Computed values

When hexagonal diamond Si (under uniaxial strain of +1% in the [0001] direction) is calculated with LDA, the E_strain is 1.246 meV/atom and the uniaxial stress (tension positive) is 2.028 GPa.
We ran vdW-DF-cx on PdPtSi2 in Pmn21 (remark: doubtful: it includes the strain energy of another functional's geometry) and found that its formation energy is -0.60 eV/atom.
When Al2Y6N in Fm-3m is calculated with SevenNet-l3i5 (machine-learned potential), the bulk modulus B is 79 GPa.
We ran r2SCAN on AlTe in Fm-3m and found that its volume per atom is 24.9 Å³ per atom.
When InZnPtBa in R3m is calculated with PET-OMAD-S (machine-learned potential), the volume per atom is 25.7 Å³ per atom.
We ran HSE06 on ordered Hf0.5Ti0.5Pd2Al in P-6m2 (remark: doubtful: it includes the strain energy of another functional's geometry) and found that its formation energy is -0.89 eV/atom.
When PbPdLa in P63mc is calculated with PET-OMAD-S (machine-learned potential) (remark: without LO-TO splitting), the highest optical phonon frequency at Γ is 129 cm-1.
When ordered ZnSn0.5Ge0.5P2 in I-4 is calculated with HISS, the calculated lowest direct bandgap is 2.366 eV.
When ordered GdMnSi2.5Ge0.5 in Amm2 is calculated with r2SCAN, the lowest Γ-point phonon frequency excluding acoustic modes (imaginary reported as negative) is 85.61 cm-1.
When ThOHBr in R-3m (in the ThOHCl lattice) is calculated with r2SCAN+D3(BJ), the lowest Γ-point phonon frequency excluding acoustic modes (imaginary reported as negative) is 66.49 cm-1.
When Sc2InGaN4 in R3m (+2.4% uniaxial strain along [0001]) is calculated with PBEsol, the a-axis lattice constant is 3.149 Å, the unit-cell parameter c is 31.36 Å, the mass density is 6.115 g cm⁻³, the avg. NN distance rNN is 2.218 Å, the d_min(N–first shell) is 2.175 Å and the maximum first-shell bond length around nitrogen is 2.319 Å.
When AlCuSr2 in R3m is calculated with PBEsol, the elastic stiffness coefficient c33 is 22.56 GPa, the elastic stiffness coefficient c44 is 5.63 GPa, the orientationally averaged unscreened plasma frequency is 3.331 eV, the ωp (basal plane) is 3.426 eV, the free-carrier plasma energy in the c direction is 3.132 eV and the bulk resistivity × MFP, directional mean is 19.08 10⁻¹⁶ Ω m².
When ferroelectric TaLiO3 in R3c is calculated with OFR2, the volume per atom is 10.5 Å³ per atom. Measurements on it find a volume of 10.57 Å³/atom (293 K, diffraction).
We ran PBEsol on PtRu in P4/nmm and found that its elastic stiffness coefficient c13 is 219.5 GPa, its elastic stiffness coefficient c33 is 474.7 GPa, its elastic stiffness coefficient c44 is 145.6 GPa, its ν (Hill average) is 0.288, its longitudinal sound speed in the polycrystalline material is 5.464 km s⁻¹ and its transverse sound velocity vt of the polycrystalline aggregate is 2.980 km s⁻¹.
When Cu9Au2Pd in P-3m1 is calculated with HSE06, the formation energy is -0.11 eV/atom.
When HfMoS2Te2 in P-6m2 is calculated with r2SCAN+rVV10 (remark: without LO-TO splitting), the highest optical phonon frequency at Γ is 377 cm-1.